According to RPBE, the (11$\bar{2}$0) surface plane of ZnCdO$_{2}$ (P3m1, #156) (6.9 Å thick film) has a calculated lowest direct bandgap of 0.970 eV.
At the DFT-PBE level, the (100) surface plane of t-HfO$_{2}$ (8.9 Å thick film) shows a calculated lowest direct bandgap of 3.327 eV. Experiment gives bulk HfO2 (monoclinic, P21/c) a smallest direct gap of 5.61 eV (powder, 300 K, diffuse reflectance).